DFT results

With HSE06, we obtain for CSi<sub>3</sub> (space group P3m1) (at 6 GPa) a volume of 14 Å³ per atom.
With HSE06, we obtain for BaAuSnGe2 (space group I4mm) a volume of 25 Å³ per atom.
Calculations on HfMo<sub>6</sub>Nb (space group P4/mmm) with r²SCAN yield a volume of 16 Å³ per atom.
Calculations on Al<sub>6</sub>As<sub>5</sub>Bi<sub>2</sub>Ga (space group R3m) with PBEsol yield a volume of 25 Å³ per atom.
As measured, unstrained BaGeMn (P4/nmm) has a volume of 26.93 Å³/atom (diffraction). With r²SCAN, we obtain for BaGeMn (space group P4/nmm) (-3% biaxial strain in the (100) plane) (remark: doubtful: this method may have relaxed the cell to another structure than the given one) a volume of 30 Å³ per atom.
Calculations on Ag<sub>3</sub>S<sub>2</sub>TaTe<sub>2</sub> (space group C2) with r²SCAN yield a volume of 28 Å³ per atom.
When AlN (P63mc) is measured, the volume is 10.43 Å³/atom (diffraction). With PBEsol, we obtain for wurtzite AlN a volume of 10 Å³ per atom.
Calculations on ordered Mo<sub>1.5</sub>W<sub>0.5</sub>N (space group Pmm2) (+2% uniaxial strain along [001]) with HSE06 yield a volume of 12 Å³ per atom.
Calculations on ordered Mg<sub>0.75</sub>Cd<sub>0.25</sub>Se (space group P-4m2) with HSE06 yield a volume of 27 Å³ per atom.
With MACE-MPA-0 (machine-learned potential), we obtain for CsGeSbBr6 (space group P312) a volume of 44 Å³ per atom.
With PET-OMAD-S (machine-learned potential), we obtain for ordered W<sub>0.75</sub>Mo<sub>0.25</sub>Ta<sub>2</sub> (space group Immm) a volume of 17 Å³ per atom.
With HSE12s, we obtain for Ag<sub>2</sub>AuLu<sub>3</sub>Pd<sub>6</sub> (space group C2/m) a volume of 17 Å³ per atom.
With PET-OMat-S (machine-learned potential), we obtain for Zr2TiNiSi4 (space group Pm) a volume of 16 Å³ per atom.
With HSE06, we obtain for GeNi<sub>6</sub>Si<sub>2</sub> (space group P-62m) (remark: doubtful: it relaxed to a cell whose proportions differ from the given one's by over 8%) a volume of 11 Å³ per atom.
Calculations on LiPdSnY (space group F-43m) with LDA yield a volume of 18 Å³ per atom.
With PBEsol, we obtain for C<sub>2</sub>Co<sub>4</sub>CuFeSc<sub>2</sub> (space group I4/mmm) (at 8 GPa) a volume of 11 Å³ per atom.
Calculations on Au<sub>2</sub>BaS<sub>2</sub>Se<sub>2</sub>Sn (space group C2) with HSE06 yield a volume of 29 Å³ per atom.
Calculations on ScY<sub>2</sub> (space group Cmcm) with MACE-MPA-0 (machine-learned potential) yield a volume of 30 Å³ per atom.
Calculations on AlCd (space group P-3m1) (4 + 4 superlattice) with HSE06 yield a volume of 20 Å³ per atom.
With MACE-MPA-0 (machine-learned potential), we obtain for CNVZr<sub>3</sub> (space group Imm2) a volume of 15 Å³ per atom.
Experimentally, H2Mg (P42/mnm) has a volume of 10.27 Å³/atom (diffraction). With r²SCAN, we obtain for γ-H<sub>2</sub>Mg (space group Pbcn) (started as Pbcn) a volume of 10 Å³ per atom.
With r²SCAN, we obtain for MgGa2Se2Te2 (space group P1) a volume of 29 Å³ per atom.
Calculations on BrClO<sub>2</sub>Sr<sub>2</sub>Zn (space group I4mm) with r2SCAN+D3(BJ) yield a volume of 19 Å³ per atom.
Calculations on K<sub>2</sub>Se<sub>2</sub>Zn (space group Ibam) with LDA yield a volume of 27 Å³ per atom.